DFT results

InCl [No. 63], (1 0 0) surface plane, 4.3-Å-thick slab / DFT-LDA / electron affinity (EA): 3.14 eV
Ta₂WMoN₄ [No. 8], (0 1 0) surface plane, 6.1-Å-thick slab / BLYP / electron affinity (EA): 3.20 eV
rocksalt AlN, (0 0 1) surface plane, 14.2-Å-thick slab / r2SCAN meta-GGA / electron affinity (EA): 1.00 eV; vs experiment: AlN (P63mc): electron affinity = 1.9 eV
Sn₅ZnO₆ [No. 25], two-dimensional structure, 1 ML / r2SCAN+rVV10 (remark: doubtful) / electron affinity (EA): 2.47 eV
In₂SeS, two-dimensional structure / DFT (PBE) (remark: doubtful) / electron affinity (EA): 4.74 eV
2H-MoTe₂ [No. 194], two-dimensional structure, 3L / HSE03 / electron affinity (EA): 3.82 eV; vs experiment: MoTe2 (P63/mmc): electron affinity = 4.14 eV (film, 5.6 nm, UPS valence edge combined with the Tauc gap)
AlGa5Se6, sheet / HSE06 hybrid DFT (remark: doubtful) / electron affinity (EA): 3.49 eV
AlCl₃, germanium on the aluminum site in a sheet, Ge doping level: 25% / HSE06+D3(BJ) / electron affinity (EA): 5.88 eV
MgSnAs₂ [No. 160], (11-20) surface plane, 8.6-Å-thick slab / DFT (PBEsol) / electron affinity (EA): 4.53 eV
3R-WS₂ [No. 160], two-dimensional structure, 3L / HSE06@PBE (remark: doubtful) / electron affinity (EA): 3.69 eV
WZ InP, (10-10) surface plane, 3.6-Å-thick slab / DFT-LDA / electron affinity (EA): 3.73 eV; vs experiment: InP (zincblende, F-43m): electron affinity = 4.35 eV (300 K)
WMoSe₄ [No. 59], two-dimensional structure, 1 ML / HSE06@PBE / electron affinity (EA): 3.37 eV
PbSnO₂, two-dimensional structure / HSE06@PBE / electron affinity (EA): 1.98 eV
Ge2Bi2InGaSe8, sheet / optB88-vdW (remark: doubtful) / electron affinity (EA): 5.26 eV
zincblende AlP [No. 216], (1 1 0) surface plane, 11.6-Å-thick slab / r2SCAN meta-GGA / electron affinity (EA): 4.46 eV
NbP [I41md], (100) surface, 10.0 Å film / HSE06 hybrid DFT (remark: doubtful: the step to a band edge, which was taken from another method's bands, may not hold here) / electron affinity (EA): 4.70 eV
InN, (11-20)-oriented slab, thickness: approx. 7 Å / DFT (PBEsol) / electron affinity (EA): 4.89 eV
zincblende AlAs [No. 216], (1 1 0) surface plane, 8.1-Å-thick slab / HSE06@PBE / electron affinity (EA): 3.90 eV; vs experiment: AlAs (F-43m): electron affinity = 3.5 eV (300 K)
In₂TeSe [No. 160], two-dimensional structure, 3L / PBE+D3(BJ) (remark: doubtful) / electron affinity (EA): 4.33 eV
GeSiO₄ [No. 7], (0 1 0) surface plane, 7.1-Å-thick slab / DFT (PBE) / electron affinity (EA): 5.02 eV
In₂GaAlN₄ [No. 156], (11-20) surface plane, 6.7-Å-thick slab / PBE0@PBE / electron affinity (EA): 3.98 eV
Ga₃Al₂P₄As [No. 160], (11-20) surface plane, 5.9-Å-thick slab / DFT (PBE) / electron affinity (EA): 4.96 eV
In₃Al₂P₄As [No. 160], (11-20) surface plane, 4.0-Å-thick slab / DFT-LDA / electron affinity (EA): 3.95 eV
ScInO3 [R-3], (0001) surface, 4.8 Å film / DFT-LDA / electron affinity (EA): 3.69 eV